Simulation summary

Formula  Space group  System  Theory  Remark  Result  experiment
LiInBr4  P3m1  -  LDA  -  atomic volume 24 Å^3/atom  -
monoclinic VW$_3$Ta$_2$C$_6$  Cm  -3% biaxial strain in the (010) plane, other dimensions held  r²SCAN  -  mean nearest-neighbour (NN) spacing 2.152 Å; d$_{min}$(V–first shell) 2.118 Å; longest center-to-vertex distance in the V coordination polyhedron 2.173 Å  -
cubic BiPbAu$_4$  F$\bar{4}$3m  +0.8% biaxial strain in the (001) plane  PBE  -  atomic volume 22 Å^3/atom  -
TiVO4  Pmmm  -1.5% biaxial strain in the (001) plane, other dimensions held  PBE  -  mean nearest-neighbour (NN) spacing 1.923 Å; d$_{min}$(Ti–first shell) 1.913 Å; longest center-to-vertex distance in the Ti coordination polyhedron 2.000 Å  -
2H-tin disulfide  P$\bar{3}$m1  -3% uniaxial strain along [11-20]  GW (G0W0@PBE)  -  theoretical bandgap energy 1.9 eV  unstrained SnS2 (CdI2 type, P-3m1): band gap = 2.21 eV (indirect, optical absorption)
monoclinic Li$_2$H$_2$NCl  Pm  -  PBE  -  average electron effective mass 0.42 m₀  -
tetragonal Cd$_4$MgSe$_2$Te$_3$  I$\bar{4}$m2  -1.5% uniaxial strain along [110]  PBEsol  -  atomic volume 31 Å^3/atom  -
orthorhombic In$_2$ScY$_3$N$_6$  Pmmm  +3% biaxial strain in the (001) plane  HSE06  -  theoretical smallest valence-to-conduction band gap at the same k-point 1.056 eV  -
rhombohedral Cu$_2$Ni$_2$Co  R3m  -0.5% biaxial strain in the (0001) plane  PBE  -  out-of-plane strain normal to (0001) 0.310 %  -
3C-silicon carbide  -  +2% uniaxial strain along [001]  GFN1-xTB (tight binding)  without LO-TO splitting  highest optical phonon frequency at Γ 681 cm^-1  unstrained SiC (3C (zinc blende), F-43m): highest zone-centre phonon = 797.5 cm⁻¹ (292 K, FTIR reflectance)
R8 Si  R-3  -1% biaxial strain in the (0001) plane  PBE  -  unit cell dimension a 9.346 Å; c lattice constant 5.695 Å; volumetric mass density 2.598 g cm⁻³; mean nearest-neighbour (NN) spacing 2.361 Å; d$_{min}$(Si–first shell) 2.361 Å; longest center-to-vertex distance in the Si coordination polyhedron 2.420 Å  unstrained Si (diamond type, Fd-3m): density = 2.33 g/cm³
Y2PdInSn4  P4/mmm  -  PBEsol  -  volumetric mass density 7.959 g cm⁻³; mean nearest-neighbour (NN) spacing 3.108 Å; unit cell dimension a 4.594 Å; c lattice constant 8.639 Å; average distance from the In site to its 12 nearest neighbors 3.247 Å  -
rhombohedral TiHfNi$_2$O$_6$  R3  -  PBE  -  largest atomic spin magnetic moment 1.556 μB  -
tin monoxide (SnO)  -  two-dimensional crystal  PBEsol  -  electron affinity χ 2.5 eV  -
hexagonal manganese arsenide (MnAs)  P6$_3$/mmc  on the lattice of MnSb  rSCAN  -  net magnetization 2.0 μB per atom  unstrained MnAs (NiAs type, P63/mmc): saturation moment per atom = 1.7 μB (extrapolated to 0 K, magnetization)
BiSb3Se3Te3  -  sheet  HSE06@PBE  -  theoretical bandgap energy 1.3 eV  -
NiPdSi2  P21/m  on the lattice of PtPdSi2  LDA  -  electronic density of states near the Fermi level (within about 0.2 eV) 0.341 states/eV per atom  -
B1 lead telluride  -  -  MS2  -  longitudinal wave speed c$_L$ in a polycrystal 3.102 km s⁻¹; polycrystalline transverse sound velocity 1.815 km s⁻¹; Debye temperature from elastic wave velocities 186.3 K  longitudinal speed of sound = 2900 m/s (NaCl type), transverse speed of sound = 1559 m/s, or 1.559 km/s, Debye temperature = 125 K (cubic, single crystal)
monoclinic ZnCdMgO$_3$  P2$_1$  +3% biaxial strain in the (001) plane  PBEsol  doubtful: it relaxed to a cell whose proportions differ from the given one's by over 8%  theoretical bandgap energy 0.9 eV  -
monoclinic GaIn$_2$As$_3$  Cc  -  AM05  doubtful: it includes the strain energy of another functional's geometry  relative energy vs. Imm2 ordering -2.174 meV/atom  -
BiSbTe$_3$  -  two-dimensional crystal, +0.75% biaxial strain in its plane  PBEsol  -  electron affinity χ 4.5 eV  -
nitratine (sodium nitrate)  -  -  LDA  -  atomic volume 11 Å^3/atom  volume = 12.69 Å³/atom (diffraction)
GaAlO3  R3c  -0.5% uniaxial strain along [1-100]  MACE-MPA-0 (machine-learned potential)  -  atomic volume 9 Å^3/atom  -
rhombohedral GeSb$_2$Se$_2$Te$_2$  R$\bar{3}$m  -  vdW-DF-cx  doubtful: it includes the strain energy of another functional's geometry  enthalpy of formation 0.0 eV per atom  -
Cd5SSe2Te2  Imm2  -  PBEsol  -  atomic volume 30 Å^3/atom  -
rhombohedral TaLi$_2$SbO$_6$  R3  -  MACE-MPA-0 (machine-learned potential)  -  second-order elastic constant C$_{44}$ 109.5 GPa; Voigt-Reuss-Hill Poisson ratio ν$_{VRH}$ 0.199; longitudinal wave speed c$_L$ in a polycrystal 6.252 km s⁻¹; polycrystalline transverse sound velocity 3.834 km s⁻¹; Debye temperature from elastic wave velocities 569.3 K  -
tetragonal CoKO$_2$  I$\bar{4}$  -1.5% biaxial strain in the (001) plane  PBEsol+U  -  theoretical smallest valence-to-conduction band gap at the same k-point 1.158 eV  -
monoclinic In$_4$Ag$_6$AuNi  Cm  +1% biaxial strain in the (010) plane  r²SCAN  -  theoretical bandgap energy 0.0 eV  -
hexagonal MoWTe$_4$  P$\bar{6}$m2  -2.4% biaxial strain in the (0001) plane, other dimensions held  HSE06@PBE  -  theoretical smallest valence-to-conduction band gap at the same k-point 1.541 eV  -
monoclinic GeSiO$_4$  Pc  +1% uniaxial strain along [010]  PBEsol  -  longest center-to-vertex distance in the O coordination polyhedron 1.756 Å; average transverse strain -0.086 %  -
In3GaS4  -  sheet  HSE06@PBE  doubtful  valence band maximum below the vacuum level 6.9 eV  -
ZrTaC2  Pmm2  -1% biaxial strain in the (010) plane  MACE-MPA-0 (machine-learned potential)  -  E$_{strained}$ − E$_{unstrained}$ 3.588 meV/atom; mean in-plane stress (negative in compression) -4.639 GPa  -